First-principles data

Calculations on VB2 (space group R-3m) with r2SCAN meta-GGA yield a calculated band gap of 0.00 eV. In experiments on VB2 (P6/mmm), the band gap is 0 eV (a metal, no gap).
With r2SCAN meta-GGA, we obtain for ZrTe2O8 (space group C2/m) a density of 5.48 g/cm³, a formation energy ΔE_cp relative to the most competing phases of 103 meV/atom and a cohesive energy per atom of 4.61 eV per atom.
Calculations on BaPd5(30-31) surface (space group P6/mmm) with r2SCAN meta-GGA yield a surface energy γ of 1.25 J/m².
Calculations on Ta3VC4(100) surface (space group Pm-3m) with r2SCAN meta-GGA yield a surface energy γ of 1.68 J/m².
With HSE06 hybrid DFT, we obtain for PbHg6Al8Te20 (space group I-4) a calculated direct gap E_g^dir of 0.89 eV.
With HSE06 hybrid DFT, we obtain for AcP (space group P6_3/mmc) a calculated direct gap E_g^dir of 0.77 eV, a density of 6.87 g/cm³ and a formation energy ΔE_cp relative to the most competing phases of 32 meV/atom.
With r2SCAN meta-GGA, we obtain for high-temperature BaGeO3 an E_form of -2.49 eV per atom.
With r2SCAN meta-GGA, we obtain for AgZnAuSiTe4 (space group I-4) an E_form of -0.19 eV per atom.
With r2SCAN meta-GGA, we obtain for PbGd2ZrO7(011) surface (space group Imma) (remark: may be polar) a surface energy γ of 0.98 J/m².
With r²SCAN+rVV10, we obtain for NaSiSe2 (space group P2/m) a bulk modulus B of 23 GPa.
With r2SCAN meta-GGA, we obtain for RbAu5 (space group P6/mmm) a magnetic moment of 0.00 Bohr magnetons per atom.
Calculations on BaSi4O9 (space group C2/m) with PBE0 yield a magnetic moment of 0.00 Bohr magnetons per atom.
With r2SCAN meta-GGA, we obtain for La2CdO2Se2 (space group P4_2/nmc) a density of 6.18 g/cm³, a formation energy ΔE_cp relative to the most competing phases of -13 meV/atom and a cohesive energy per atom of 5.47 eV per atom. In experiments on it, the density is 6.256 g/cm³ (tetragonal, calculated from lattice parameters).
Calculations on Ta2PdC (space group P-3m1) with r2SCAN meta-GGA yield a density of 13.98 g/cm³, a formation energy ΔE_cp relative to the most competing phases of 93 meV/atom, a cohesive energy per atom of 7.44 eV per atom and a density of states at the Fermi level of 0.56 per eV per atom.
Calculations on Ba6AgS5(01-14) surface (space group P-3m1) with r²SCAN+rVV10 yield a surface energy γ of 0.45 J/m².
With r2SCAN meta-GGA, we obtain for Gd2Zr2O7 (space group Fd-3m) a density of 6.85 g/cm³, a formation energy ΔE_cp relative to the most competing phases of 19 meV/atom and a cohesive energy per atom of 7.32 eV per atom.
With r²SCAN+rVV10, we obtain for Rb12K12AgO6Cl11(010) surface (space group C2) a surface energy γ of 0.15 J/m².
With r2SCAN meta-GGA, we obtain for Ta3V2B12 (space group P6/mmm) a calculated band gap of 0.00 eV.
With HSE06 hybrid DFT, we obtain for Li6TaSb17O48 (space group P1) a calculated band gap of 3.28 eV.
With r2SCAN meta-GGA, we obtain for Hf4TlInPbB2N (space group R3m) a magnetic moment of 0.00 Bohr magnetons per atom.
Calculations on AuIn3As2Te2 (space group P-4m2) with r2SCAN meta-GGA yield a mean atomic volume of 30.9 Å³/atom.
With r2SCAN meta-GGA, we obtain for Mn2Pd (space group Immm) a shear modulus μ of 56 GPa and a modulus of elasticity in tension of 144 GPa.
With r2SCAN meta-GGA, we obtain for La2AlRhO6 (space group R-3) a density of 7.17 g/cm³ and a cohesive energy per atom of 6.38 eV per atom.
Calculations on Rh7Ga2As3 (space group R-3m) with r²SCAN+rVV10 yield a magnetic moment of 0.00 Bohr magnetons per atom.